First-principles data

1. Ta2NiS5 (space group Cmcm): r2SCAN volume 20.9 Å³ per atom
2. spinel ZnCo2O4, on the r2SCAN+U structure: DD-RSH-CAM with spin-orbit coupling computed least direct gap 6.11 eV [lab value: ZnCo2O4 (Fd-3m): optical gap = 2.26 eV (film, optical transmission)]